Computed values

With r2SCAN+U, we obtain for Fe2V4O13 [P-1] a calculated smallest direct gap of 2.64 eV.
Experimentally, Cs2AgBiBr6 (Fm-3m) has a smallest direct gap of 2.5 eV (film, optical absorption). With r2SCAN+rVV10, we obtain for cubic CABB (Cs2AgBiBr6) [No. 225] a calculated smallest direct gap of 2.69 eV.
Experiment gives Ni(OH)2 (P-3m1) an optical gap of 3.7 eV (approximate, p-type, discharged electrode material, optical absorption). With r2SCAN+U+rVV10, we obtain for monoclinic nickel dihydroxide (Ni(OH)2) [No. 8] a calculated smallest direct gap of 3.93 eV.
Calculations on triclinic BeGaBS4 [No. 1] with HSEsol yield a calculated smallest direct gap of 3.16 eV, a crystal density of 2.46 g/cm³ and an E_compound − E_competing phases of 188 meV atom⁻¹.
With HSEsol, we obtain for orthorhombic BaSrCdP2 [No. 36] a calculated smallest direct gap of 1.56 eV, a crystal density of 4.79 g/cm³ and an E_compound − E_competing phases of -25 meV atom⁻¹.
With r2SCANh, we obtain for tetragonal NaInF4 [No. 141] a calculated smallest direct gap of 5.67 eV and a crystal density of 4.99 g/cm³.
Measurements on Y2WO6 (P21/m) find a density of 6630 kg/m³. Calculations on monoclinic yttrium oxytungstate with r2SCANh yield a calculated smallest direct gap of 4.69 eV, a calculated fundamental gap including spin–orbit effects of 4.60 eV, a crystal density of 6.83 g/cm³ and an E_compound − E_competing phases of -62 meV atom⁻¹.
Calculations on 2H-cesium nickel trifluoride with hybrid DFT (HSE06) yield a calculated smallest direct gap of 6.16 eV.
Calculations on KNa2Bi [Fm-3m] with HSEsol yield a calculated smallest direct gap of 0.51 eV, a crystal density of 4.11 g/cm³ and an E_compound − E_competing phases of -9 meV atom⁻¹.
Calculations on TlGeAsTe [Pmn21] with r2SCAN+rVV10 yield a calculated smallest direct gap of 0.19 eV.
Calculations on tetragonal Lu2MgSe4 [No. 119] with r2SCAN+rVV10 yield a calculated smallest direct gap of 1.41 eV.
With DFT (PBE), we obtain for tetragonal RbMn2S2 [No. 139] a calculated smallest direct gap of 0.09 eV.
With hybrid DFT (HSE06), we obtain for tetragonal MgInAlTe4 [No. 82] a calculated smallest direct gap of 2.37 eV.
With hybrid DFT (HSE06), we obtain for Ba2PtO3 [Immm] a calculated smallest direct gap of 1.87 eV, a crystal density of 8.19 g/cm³ and an E_compound − E_competing phases of -42 meV atom⁻¹.
Calculations on Pb2CdCl6 [Pmc21] with hybrid DFT (HSE06) yield a calculated smallest direct gap of 3.76 eV.
With hybrid DFT (HSE06), we obtain for orthorhombic silyl bromide (SiH3Br) [No. 36] a calculated smallest direct gap of 6.08 eV.
With hybrid DFT (HSE06), we obtain for thallium cadmium trifluoride fluoroperovskite [No. 221] a calculated smallest direct gap of 5.52 eV.
Calculations on monoclinic GeAs2Te4 [No. 12] with hybrid DFT (HSE06) yield a calculated smallest direct gap of 0.62 eV.
With hybrid DFT (HSE06), we obtain for rhombohedral PbSnTe2 [No. 166] a calculated smallest direct gap of 0.71 eV.
In the lab, ZnTe (F-43m) shows a band gap of 2.26 eV (bulk). In the lab, ZnTe (cubic, F-43m) shows a density of 5.51 g/cm³ (298 K). Calculations on tetragonal zinc telluride (ZnTe) [No. 136] with HSEsol yield a calculated smallest direct gap of 2.33 eV, a crystal density of 5.44 g/cm³ and an E_compound − E_competing phases of 59 meV atom⁻¹.
Calculations on hexagonal CsSnSb [No. 186] with HSEsol yield a calculated smallest direct gap of 0.59 eV, a crystal density of 5.18 g/cm³ and an E_compound − E_competing phases of -5 meV atom⁻¹.
With HSE06+D3, we obtain for orthorhombic gallium oxide chloride (GaOCl) [No. 29] a calculated smallest direct gap of 4.37 eV, a crystal density of 3.42 g/cm³ and an E_compound − E_competing phases of -2 meV atom⁻¹.
In the lab, SrWO4 (I41/a) shows a density of 6.35 g/cm³ (scheelite, calculated from X-ray cell). Calculations on scheelite strontium tungsten oxide with hybrid DFT (HSE06) yield a calculated smallest direct gap of 6.18 eV, a calculated fundamental gap including spin–orbit effects of 6.13 eV, a crystal density of 6.26 g/cm³ and an E_compound − E_competing phases of -134 meV atom⁻¹.
With hybrid DFT (HSE06), we obtain for monoclinic KScSn2S6 [No. 12] a calculated smallest direct gap of 2.54 eV.